First-principles data

formula	space group	theory	bulk elastic modulus [GPa]	expt.
MnSbO4	I41md	r2SCAN+U	203	-
MgCu2	Fd-3m	BLYP	82	bulk modulus 87.99 GPa (298 K, adiabatic)
NbNiRuRh	Pmmm, no. 47	r2SCAN	260	-
α-GeTe	R3m	vdW-DF2, Reuss's bound, as under hydrostatic pressure	18	bulk modulus 36.7 GPa (resonant ultrasound spectroscopy at room temperature)